Simulation summary

Compound & Space group & System & Method & Result & expt. \\
\hline
monoclinic nickel cobalt scandium fluoride NiCoScF7 & P2_1/c, #14 & - & r²SCAN+U & net magnetic moment 0.00 μB/atom & - \\
monoclinic Co2Mn3SiO10(OH)2 & P2/m, #10 & - & hybrid DFT (HSE06) & calculated band gap 1.77 eV & - \\
tetragonal diruthenium trisilicide & - & spin-restricted & DFT (r2SCAN) & volume 13.7 Å³/atom & Ru2Si3 (P-4c2): volume = 13.47 Å³/atom (diffraction) \\
(11-20) D019 Fe3Ga surface & - & - & DFT (r2SCAN) & surface energy 2.03 J/m2 & - \\
MgNi2Pd9Te2 & P4mm & - & DFT (r2SCAN) & volume 16.0 Å³/atom & - \\
monoclinic V2AsO6 & Pc, #7 & - & r²SCAN+U & volume 9.7 Å³/atom & - \\
(102) tetragonal In2Ge2Te surface & I4_1/amd, #141 & - & r²SCAN+rVV10 & surface energy 0.69 J/m2 & - \\
(001) triclinic Cs5Ge2TeS6 surface & P-1, #2 & - & DFT (r2SCAN) & surface energy 0.15 J/m2 & - \\
orthorhombic yttrium tungsten nitride Y2WN4 & Pnma, #62 & - & DFT (r2SCAN) & calculated least direct gap 2.65 eV & - \\
NbCo3P2 & Pm & - & r²SCAN+rVV10 & density 7.91 g/cm³; energy above competing phases 15 meV/atom; cohesive energy 5.49 eV/atom; states at Fermi level 0.32 per eV per atom & - \\
monoclinic discandium trisulfide & C2/m, #12 & - & hybrid DFT (HSE06) & calculated least direct gap 2.49 eV & Sc2S3 (Fddd): optical gap = 2.53 eV (at an unstated temperature, by diffuse reflectance, on a powder) \\
orthorhombic intermetallic Zr2Zn2Sn & Fdd2, #43 & - & DFT (r2SCAN) & formation energy -0.38 eV/atom & - \\
monoclinic Ba2NiGe2P5 & P2_1/c, #14 & - & DFT (r2SCAN) & density 4.42 g/cm³; energy above competing phases 66 meV/atom; cohesive energy 4.01 eV/atom; states at Fermi level 0.19 per eV per atom & - \\
calcite-type VBO3 & R-3c & - & r²SCAN+U & shear modulus 96 GPa; Young's modulus 250 GPa & - \\
rhombohedral Hf3BN5 & R-3c, #167 & - & DFT (r2SCAN) & formation energy -1.55 eV/atom & - \\
monoclinic KBC2O6 & C2, #5 & - & the learned potential PET-MAD, at its own relaxed structure and not DFT's & volume in a learned potential, at its own relaxed structure 12.07 Å³ per atom; formation energy in a learned potential, at its own relaxed structures -1.846 eV per atom; energy above rivals in a learned potential, at its own relaxed structures 18 meV per atom & - \\
Sc2SnO5 & P21/c & - & DFT (r2SCAN) & net magnetic moment 0.00 μB/atom & - \\
NiIn2GeO6 & Pc & - & r²SCAN+U & density 7.06 g/cm³; energy above competing phases 55 meV/atom & - \\
tetragonal ordered BeTe0.5Se0.5 & I-42d, #122 & - & DFT (r2SCAN) & bulk modulus 68 GPa & - \\
monoclinic Li3MgNi3RuO8 & P2, #3 & - & r²SCAN+U & net magnetic moment 0.00 μB/atom & - \\
triclinic Al5Ta2V3O14N2 & P1, #1 & - & hybrid DFT (HSE06) & Young's modulus in HSE06 312 GPa; shear modulus in HSE06 122 GPa; bulk modulus 236 GPa & - \\
rhombohedral intermetallic Fe8Al & R-3, #148 & - & DFT (r2SCAN) & volume 11.9 Å³/atom & - \\
Ag2CuSeO4 & Fmmm & - & r²SCAN+rVV10 & net magnetic moment 0.00 μB/atom & - \\
monoclinic AuGaSiO5 & C2/m, #12 & - & r²SCAN+rVV10 & density 6.95 g/cm³; energy above competing phases 56 meV/atom; cohesive energy 5.05 eV/atom & - \\
monoclinic nickel zirconium oxide Ni3ZrO5 & P2_1/c, #14 & - & r²SCAN+U & net magnetic moment 0.00 μB/atom & - \\
tetragonal intermetallic Cr2Sn & P4/nmm, #129 & - & r²SCAN+rVV10 & net magnetic moment 0.00 μB/atom & - \\
monoclinic ordered ScSn0.5Ge0.5 & C2/m, #12 & - & DFT (r2SCAN) & density 5.54 g/cm³; energy above competing phases 37 meV/atom; cohesive energy 4.56 eV/atom; states at Fermi level 0.39 per eV per atom & - \\
NbAuSn2 & Amm2 & - & DFT (r2SCAN) & formation energy -0.07 eV/atom & - \\
orthorhombic barium osmium carbide Ba2OsC2 & Cmcm, #63 & - & DFT (r2SCAN) & formation energy 0.10 eV/atom & - \\
Co8Sn & I4/mmm & - & DFT (PBEsol) & shear modulus 93 GPa; Young's modulus 242 GPa & - \\
InGa3N4 & P63mc & - & AMSET (on r²SCAN's bands) & mobility of electrons in the cell 1864.4 cm²/(V s); mobility of holes in the cell 62.8 cm²/(V s) & - \\
orpiment (As2S3) & P21/c & no spin & r²SCAN+rVV10 & formation energy -0.17 eV/atom & As2S3 (α, orpiment, P21/c): formation enthalpy = -85.8 kJ/mol (298.15 K) \\